- zinc-blende ZnTe: optB88-vdW average volume per atom 30.4 Å³ per atom; vs observed: volume = 28.22 Å³/atom (diffraction)